DFT results

Experiment gives YTiO3 (Pnma) a volume of 11.55 Å³/atom (293 K, diffraction).
Q: What does vdW-DF2 give for perovskite YTiO3 (Pnma)?
A: The volume is 12.3 Å³/atom.

Q: What does rev-vdW-DF2 give for Cs2CdGe3S8 (P2_12_12_1)?
A: The energy of formation is -0.74 eV/atom.

Task: estimate the DFT-LDA result for beta-MgMoO4 (C2/m).
Answer: lattice constant a 10.164 Å, lattice constant b 9.137 Å, lattice constant c 6.983 Å and cell angle β 107.71 degrees

As measured, Hf (P63/mmc) has a bulk modulus of 109 GPa (hcp, polycrystal, 298 K).
Q: What does revTPSS give for alpha-Hf?
A: The bulk modulus is 116 GPa.

Experimentally, HgTe (F-43m) has a C44 of 21.1 GPa (single crystal).
Q: What does HSE06 hybrid DFT give for HgTe (F-43m)?
A: The elastic constant C33 is 52.6 GPa, the elastic constant C44 is 22.5 GPa and the elastic constant C66 is 22.5 GPa.

Measurements on CsBr (Pm-3m) find a = 4.286 Å (CsCl type, 298 K).
Task: estimate the r2SCAN meta-GGA result for CsCl-type CsBr (Pm-3m).
Answer: lattice constant a 4.322 Å

In the lab, YPO4 (I41/amd) shows a volume of 11.87 Å³/atom (diffraction).
Task: estimate the DFT-LDA result for xenotime YPO4 (I41/amd).
Answer: volume 11.5 Å³/atom

When Fe3Al2Si4 (Cmcm) is measured, the volume is 12.81 Å³/atom (293 K, diffraction).
Q: What does BLYP give for iron aluminum silicide (Fe3Al2Si4) (Cmcm)?
A: The volume is 13.0 Å³/atom.

When ZnSe (F-43m) is measured, the band gap is 2.58 eV (298 K, direct).
Task: estimate the PBE0 result for zinc blende ZnSe (F-43m).
Answer: calculated band gap 2.97 eV

Q: What does r2SCAN+D4, with HSE06's ε∞ give for FeBr2 (P-3m1)?
A: The static permittivity is 19.6.

Q: What does r2SCAN+D4 give for Tl2Hg3S4 (C2/c)?
A: The energy of formation is -0.32 eV/atom.

Measurements on MoBr3 (Pmmn) find a = 6.077, b = 11.442, c = 6.605 Å (X-ray diffraction, on the paper's own axes).
Task: estimate the r2SCAN+rVV10 result for MoBr3 (Pmmn).
Answer: lattice constant a 6.124 Å, lattice constant b 11.392 Å and lattice constant c 6.577 Å

Task: estimate the DFT (PBEsol) result for intermetallic PtCu3 (Pm-3m).
Answer: volume 12.3 Å³/atom

Task: estimate the BLYP result for strontianite (SrCO3) (Pnma).
Answer: elastic constant C33 90.1 GPa, elastic constant C44 30.3 GPa and elastic constant C66 21.5 GPa

Experiment gives Cr (Im-3m) a volume of 11.99 Å³/atom (diffraction).
Task: estimate the vdW-DF3-opt2 result for α-Cr.
Answer: volume 11.4 Å³/atom

Task: estimate the DFT (PBE) result for intermetallic ScCu2 (I4/mmm).
Answer: lattice constant a 3.310 Å and lattice constant c 8.375 Å

In experiments on PbS (Fm-3m), the bulk modulus is 52.9 GPa.
Task: estimate the BLYP result for B1 PbS.
Answer: bulk modulus 46 GPa

Experiment gives Gd (P63/mmc) a C33 of 71.2 GPa (hexagonal, single crystal, 298 K) and a C44 of 20.8 GPa (hexagonal, single crystal, 298 K).
Q: What does rVV10 give for α-Gd?
A: The elastic constant C33 is 76.2 GPa, the elastic constant C44 is 20.1 GPa and the elastic constant C66 is 23.2 GPa.

Measurements on In (I4/mmm) find a C11 of 45.35 GPa (bct, single crystal, 300 K), a C12 of 39.5 GPa (single crystal, 293 K), a C13 of 40.5 GPa (single crystal, 293 K), a C33 of 44.4 GPa (single crystal, 293 K), a C44 of 6.46 GPa (single crystal) and a C66 of 12.2 GPa (single crystal, 293 K).
Task: estimate the r2SCAN meta-GGA result for bct In (remark: from a calculation that gave no moduli).
Answer: elastic constant C11 50.9 GPa, elastic constant C12 32.7 GPa, elastic constant C13 42.8 GPa, elastic constant C33 41.8 GPa, elastic constant C44 3.7 GPa and elastic constant C66 5.9 GPa

In experiments on LiNiPO4 (Pnma), a = 10.02 Å (olivine, orthorhombic Pnma, Pnma setting, on the paper's own axes).
Task: estimate the DFT-LDA result for LiNiPO4 (Pnma).
Answer: lattice constant a 9.792 Å, lattice constant b 5.726 Å and lattice constant c 4.602 Å

Q: What does r2SCAN+rVV10 give for orthopyroxene-type MnGeO3 (remark: in its own antiferromagnetic order)?
A: The net moment is 0.00 μB/atom.

Experiment gives V3Si (Pm-3n) a bulk modulus of 171 GPa (300 K).
Task: estimate the r2SCAN meta-GGA result for A15 V3Si.
Answer: bulk modulus 206 GPa

Experimentally, FeF2 (P42/mnm) has a C11 of 121.1 GPa (298 K), a C12 of 92.75 GPa (298 K) and a C13 of 93 GPa (at 1.5 K).
Task: estimate the PBE+U result for rutile FeF2 (P42/mnm).
Answer: isotropic shear modulus 31.4 GPa, isotropic Young's modulus 84.7 GPa, isotropic Poisson's ratio 0.347, elastic constant C11 111 GPa, elastic constant C12 81.9 GPa and elastic constant C13 75.1 GPa

As measured, Zr2Ni (I4/mcm) has a C11 of 159 GPa (CuAl2 (C16) type), a C12 of 128.2 GPa (single crystal, 293 K) and a C13 of 85.7 GPa (single crystal, 293 K). As measured, Zr2Ni (I4/mcm) has a Young's modulus of 76.82 GPa (polycrystal, film, nanoindentation).
Q: What does optB86b-vdW give for C16 Zr2Ni?
A: The isotropic shear modulus is 22.2 GPa, the isotropic Young's modulus is 62.9 GPa, the isotropic Poisson's ratio is 0.418, the elastic constant C11 is 173 GPa, the elastic constant C12 is 130 GPa and the elastic constant C13 is 94.2 GPa.

When Tl3TaS4 (I-43m) is measured, the band gap is 2.6 eV.
Q: What does AM05 give for thallium tantalum sulfide (Tl3TaS4) (I-43m)?
A: The calculated band gap is 2.51 eV.

Task: estimate the HSE06+D3 result for barium vanadium oxide (Ba3V2O8) (R-3m) (remark: without LO-TO splitting).
Answer: top optical phonon 911 cm-1

Experiment gives Ba3Gd2P4S16 (Pbcn) a = 19.127, b = 10.28, c = 12.648 Å (293 K, diffraction, on the paper's own axes).
Task: estimate the HSE06+D3 result for Ba3Gd2P4S16 (Pbcn).
Answer: lattice constant a 18.854 Å, lattice constant b 10.112 Å and lattice constant c 12.561 Å

When InAs (F-43m) is measured, the formation enthalpy is -0.304 eV/atom (298 K).
Q: What does revTPSS give for zinc-blende InAs (F-43m)?
A: The energy of formation is -0.19 eV/atom.

Experiment gives Cu2CdSiS4 (Pmn21) a band gap of 2.52 eV (powder, UV/Vis/NIR diffuse reflectance).
Q: What does PBE0 give for Cu2CdSiS4 (Pmn2_1) (single point on the r2SCAN geometry)?
A: The calculated band gap is 3.02 eV.

As measured, Cr2O3 (R-3c) has a C33 of 362 GPa (single crystal) and a C44 of 159 GPa (single crystal).
Q: What does HSEsol give for corundum-type Cr2O3?
A: The elastic constant C33 is 385 GPa, the elastic constant C44 is 170 GPa and the elastic constant C66 is 115 GPa.

In the lab, Rh (Fm-3m) shows a C44 of 184 GPa (single crystal).
Q: What does BEEF-vdW give for Rh (Fm-3m)?
A: The elastic constant C33 is 375 GPa, the elastic constant C44 is 172 GPa and the elastic constant C66 is 172 GPa.

Q: What does OFR2 give for Heusler Ru2MnSi (Fm-3m)?
A: The spin moment of Mn is 2.96 μB.